First-principles data

According to LDA, L11 PtCu (+2% uniaxial deformation along [0001]) has an average DOS within approximately ±0.2 eV of the Fermi level of 0.388 states/eV per atom, an average Fermi velocity of 8.100 10⁵ m/s, a strain energy of 5.264 meV/atom and a σ (uniaxial, tension positive) of 6.277 GPa. At the PET-OMAD-S (machine-learned potential) level, GaAlO3 (R32) shows a volume of 9.1 Å3/atom. According to r²SCAN, grattarolaite (Fe3PO7) (R3m) (remark: not the ground state) has a lowest optical phonon frequency at Γ (imaginary shown as negative) of 50.26 cm-1. According to LDA, wurtzite InN (P63mc) (-0.75% uniaxial strain along [1-100]) has a theoretical band gap of 0.00 eV. In experiments on unstrained InN (P63mc), the band gap is 0.7 eV (approximate). At the GGA-PBE level, ordered Sn0.5Ge0.5 (P63/mmc, no. 194) (P = 4.5 GPa) shows a volume of 23.0 Å3/atom. At the MS2 level, zirconium tungsten silicide (ZrW3Si8) (Amm2, no. 38) (remark: doubtful: it includes the strain energy of another functional's geometry) shows a ΔHf of 0.04 eV per atom. According to LDA, anatase TiO2 (I41/amd) (-1% uniaxial strain along [001]) has a volume of 11.0 Å3/atom. Experiment gives unstrained TiO2 (I41/amd) a volume of 12.01 Å³/atom (diffraction). At the GGA-PBE level, MgGaP2C2 (Pmm2, no. 25) (remark: doubtful) shows an average DOS within approximately ±0.2 eV of the Fermi level of 0.272 states/eV per atom. According to SevenNet-l3i5 (machine-learned potential), titanium aluminum nitride (Ti3AlN) (Pm-3m, no. 221) has a lowest optical phonon frequency at Γ (imaginary shown as negative) of 171.0 cm-1. According to PET-OMat-S+D3(BJ) (machine-learned potential), ordered InSe0.75S0.25 (P3m1, no. 156) has a lowest optical phonon frequency at Γ (imaginary shown as negative) of 13.65 cm-1. According to GGA-PBEsol, HfZrTi2O8 (I-4m2) has a CBM effective mass of 1.26 m_0. According to GGA-PBEsol, barium lead zirconium oxide (BaPbZr2O6) (P4/mmm, no. 123) (remark: doubtful) has a CBM effective mass of 0.90 m_0. At the GGA-PBE level, a freestanding sheet of GeBi2Te4 shows an a-axis lattice constant of 4.345 Å, an average nearest-neighbour interatomic distance of 3.041 Å, a thickness excluding van der Waals radii of 11.35 Å, a shortest bond length from Te to its first coordination sphere of 2.861 Å and a distance from Te to its farthest first-shell neighbor of 3.346 Å. At the GGA-PBE level, the Ti-W compound TiW (Cmmm, no. 65) shows an average DOS within approximately ±0.2 eV of the Fermi level of 1.402 states/eV per atom and an average Fermi velocity of 4.034 10⁵ m/s. At the GGA-PBE level, ordered Hf0.5Zr0.25Ti0.25N (Cm, no. 8) (+3% isotropic strain within the (010) plane) shows an average DOS within approximately ±0.2 eV of the Fermi level of 0.359 states/eV per atom, a strain energy of 30.22 meV/atom and a mean biaxial stress (tension positive) of 13.73 GPa. At the SevenNet-l3i5 (machine-learned potential) level, ordered Sc0.5In0.5N (P4/mmm, no. 123) shows a volume of 12.3 Å3/atom.